Simulation summary

ordered CuIn0.5Al0.5O2 (P-3m1, #164) was studied in DFT-PBEsol, where its c33 equals 459.5 GPa and its c44 equals 23.38 GPa.

Within DFT-PBE, AlInO3 (R3c, #161) is found to have a c33 of 239.5 GPa and a c44 of 84.00 GPa.

Hg2Zn2S3Se (P3m1) was studied in DFT-PBE, where its c33 equals 105.3 GPa, its c44 equals 18.10 GPa, its Voigt-Reuss-Hill Poisson ratio ν_VRH equals 0.337, its speed of sound (longitudinal, polycrystalline) equals 3.708 km/s, its transverse wave speed c_T in a polycrystalline solid equals 1.839 km/s and its Θ_D (elastic) equals 212.2 K.

Within DFT-PBEsol, In2AlAs2Sb (P3m1) is found to have a c33 of 105.0 GPa, a c44 of 22.72 GPa, a Voigt-Reuss-Hill Poisson ratio ν_VRH of 0.299 and a hardness (Vickers, empirical estimate) of 3.827 GPa.

Within DFT (LDA), Na2LiSn (P63/mmc) is found to have a c33 of 37.09 GPa and a c44 of 10.10 GPa.

ordered YSc0.5Al0.5N2 (R3m, #160) was studied in DFT-PBE, where its c33 equals 379.3 GPa, its c44 equals 110.3 GPa, its Voigt-Reuss-Hill Poisson ratio ν_VRH equals 0.263, its speed of sound (longitudinal, polycrystalline) equals 7.814 km/s, its transverse wave speed c_T in a polycrystalline solid equals 4.433 km/s and its Θ_D (elastic) equals 634.8 K.

C3Hf2Ti (P-3m1, #164) was studied in DFT-PBEsol, where its c33 equals 485.1 GPa and its c44 equals 202.2 GPa.

Ge5Si7 (P3m1, #156) was studied in GFN1-xTB (tight binding), where its c33 equals 155.5 GPa, its c44 equals 30.23 GPa, its Voigt-Reuss-Hill Poisson ratio ν_VRH equals 0.284 and its hardness (Vickers, empirical estimate) equals 5.927 GPa.

Within DFT-PBE, ordered ZnS0.4Se0.4Te0.2 (I-4m2, #119) is found to have a c33 of 79.23 GPa, a c44 of 37.25 GPa, a Voigt-Reuss-Hill Poisson ratio ν_VRH of 0.296, a speed of sound (longitudinal, polycrystalline) of 4.442 km/s, a transverse wave speed c_T in a polycrystalline solid of 2.392 km/s and a Θ_D (elastic) of 278.8 K.

Within DFT-PBEsol, Th2Al (I4/mcm) is found to have a c33 of 85.01 GPa, a c44 of 42.27 GPa, a Voigt-Reuss-Hill Poisson ratio ν_VRH of 0.325, a speed of sound (longitudinal, polycrystalline) of 3.327 km/s, a transverse wave speed c_T in a polycrystalline solid of 1.696 km/s and a Θ_D (elastic) of 188.4 K.

HfN2Ta (P-6m2, #187) was studied in DFT-PBE, where its c33 equals 578.5 GPa and its c44 equals 139.4 GPa.

Within DFT-r2SCAN, B2C2Y (P4/mbm, #127) is found to have a c33 of 230.0 GPa, a c44 of 91.68 GPa, a Voigt-Reuss-Hill Poisson ratio ν_VRH of 0.212, a speed of sound (longitudinal, polycrystalline) of 9.041 km/s, a transverse wave speed c_T in a polycrystalline solid of 5.463 km/s and a Θ_D (elastic) of 828.9 K. In experiments on it, the Debye temperature is 680 K (polycrystal, calorimetric, T^3 term of the heat capacity).

Within DFT-PBE, ordered Hf1.5Ti0.5CN (P4mm, #99) is found to have a c33 of 537.0 GPa and a c44 of 173.6 GPa.

BaFNSr (R3m, #160) was studied in DFT-PBEsol, where its c33 equals 76.84 GPa, its c44 equals 14.39 GPa, its Voigt-Reuss-Hill Poisson ratio ν_VRH equals 0.313, its speed of sound (longitudinal, polycrystalline) equals 4.070 km/s, its transverse wave speed c_T in a polycrystalline solid equals 2.122 km/s and its Θ_D (elastic) equals 258.6 K.

NiCuAl2 (P4/mmm) was studied in DFT-PBEsol, where its c33 equals 190.0 GPa and its c44 equals 117.6 GPa.

Within DFT-PBEsol, GeTiW (P-62m, #189) is found to have a c33 of 267.9 GPa, a c44 of 85.85 GPa, a Voigt-Reuss-Hill Poisson ratio ν_VRH of 0.338, a speed of sound (longitudinal, polycrystalline) of 5.254 km/s, a transverse wave speed c_T in a polycrystalline solid of 2.599 km/s and a Θ_D (elastic) of 349.1 K.